Simulation summary

Crystal	Space group	Case	Functional	Remark	Result	experiment
AgCu	-	(001) slab, thickness t ≈ 9 Å	optB86b-vdW	-	average DOS within approximately ±0.2 eV of the Fermi level 0.284 states/eV per atom	-
PtCu$_{6}$	C2/m, monoclinic	-	PET-OMAD-S (machine-learned potential)	-	K$_{0}$ 165 GPa	-
HfTiO4	P21212	-	MACE-MPA-0+D3(BJ) (machine-learned potential)	-	average volume per atom 11 Å³ per atom	-
In2GaAlP4	Pm	-	PBEsol	-	m$_{e}$* 0.13 mₑ	-
1T-SnSe$_{2}$	-	2D sheet, number of layers: 2	PBE+D3	-	conduction band minimum below the vacuum level 5.3 eV	SnSe2 (P-3m1): electron affinity = 5.18 eV (n-type)
zinc-blende GaN	F-43m	(110) surface, 11.1 Å film	PBEsol+D3(BJ)	-	conduction band minimum below the vacuum level 4.2 eV	GaN (P63mc): electron affinity = 4.1 eV (n-type)
LiRh$_{2}$Si$_{2}$	P4/mbm, tetragonal	neutral lithium antisite on the silicon site (Li$_{\mathrm{Si}}$), 30-atom supercell, elemental reference states	LDA	doubtful: it includes the strain energy of another functional's geometry	ΔE$_{f}$ 0.1 eV	-
Hg$_{3}$Zn$_{3}$Se$_{3}$Te$_{2}$S	P31m, trigonal	-	PBE	-	K$_{0}$ 45 GPa	-
MoW$_{3}$S$_{8}$	Imm2, orthorhombic	neutral vacancy on the tungsten sublattice (V$_{\mathrm{W}}$) (site 1 of 2), periodic cell with 24 atoms	HSEsol	doubtful: the moment doesn't fit the electron count, so bands are partly filled on this k-mesh	computed gap between the highest occupied and lowest unoccupied levels 0.000 eV; total magnetization of the cell 1.529 μB; highest spin magnetic moment among all atomic sites 0.194 μB	-
InGaS$_{3}$	Cm, monoclinic	(010) face, 5.8 Å thick layer	HSE06@PBE	-	computed energy gap 3.0 eV	bulk InGaS3 (P61): band gap = 2.73 eV (imaging spectroscopic ellipsometry)
Ta$_{2}$B	Pbcn, orthorhombic	(001) face, 11.3 Å thick layer	PBEsol	-	workfunction 3.8 eV	-
Mn$_{3}$Ir	P6$_{3}$/mmc, hexagonal	(0001) face, 8.1 Å thick layer	PET-OMat-S (machine-learned potential)	-	surface formation energy 2.4 J/m^2	-
Al4PBi2Sb	P3m1	neutral P vacancy, 32-atom cell, from the pure elements	SCAN	-	ΔE$_{f}$ 3.4 eV	-
SrCuP	P6$_{3}$/mmc, hexagonal	tin substitutional on phosphorus (Sn$_{\mathrm{P}}$), 1/8 substitution	r²SCAN	-	average DOS within approximately ±0.4 eV of the Fermi level 0.144 states/eV per atom	-
WRuO$_{4}$	Cmmm, orthorhombic	(100) face, 10.1 Å thick layer	PBE	-	average DOS within approximately ±0.2 eV of the Fermi level 0.593 states/eV per atom	-
Sr$_{2}$TiNbO$_{6}$	I4/m, tetragonal	neutral vacancy on the oxygen sublattice (V$_{\mathrm{O}}$) (6-fold site), periodic cell with 30 atoms	PBE	-	mean outward NN displacement Δr around the defect 0.043 Å; largest host-atom relaxation distance 0.061 Å	-
HfZrC2	P4/mmm	(110) surface, 7.0 Å film	PBEsol	-	workfunction 3.9 eV	-
MgZn$_{3}$O$_{4}$	P3m1, trigonal	-	HSE06@PBE	-	computed E$_{g}$^dir 3.009 eV	MgZn3O4 (alloy, P63mc): band gap = 3.83 eV (film, optical absorption)
TaC	Immm, orthorhombic	-	PBE	-	average DOS within approximately ±0.4 eV of the Fermi level 0.319 states/eV per atom; direction-averaged ω$_{p}$ 8.172 eV; product of resistivity and electron mean free path, averaged over directions 7.050 10⁻¹⁶ Ω m²	TaC (Fm-3m): plasma energy = 7.9 eV (fit to optical phase data)
Si$_{7}$C	P$\bar{4}$m2, tetragonal	-	RPBE	-	average DOS within approximately ±0.4 eV of the Fermi level 0.070 states/eV per atom	-
rock salt LiF	-	hydrogen substitutional on fluorine (H$_{\mathrm{F}}$), 1/27 substitution	r²SCAN+D3(BJ)	-	ΔE$_{sub}$ 5.5 eV	-
CaMg$_{4}$Y	P$\bar{6}$m2, hexagonal	-	PBEsol	-	cell length a 6.095 Å; c-axis lattice parameter 9.822 Å; density 2.377 g cm⁻³; mean nearest-neighbour (NN) spacing 3.169 Å; average distance from Ca to its 16 nearest neighbors 3.601 Å	-
CaPbTe$_{2}$	P4/mmm, tetragonal	neutral lead antisite on the calcium site (Pb$_{\mathrm{Ca}}$), 32-atom supercell, elemental reference states	WC	doubtful: it includes the strain energy of another functional's geometry	ΔE$_{f}$ 2.7 eV	-
ZrTiSi$_{4}$	Amm2, orthorhombic	neutral vacancy on the silicon sublattice (V$_{\mathrm{Si}}$) (site 3 of 4), 30-atom supercell, elemental reference states	PBEsol	-	ΔE$_{f}$ 1.7 eV	-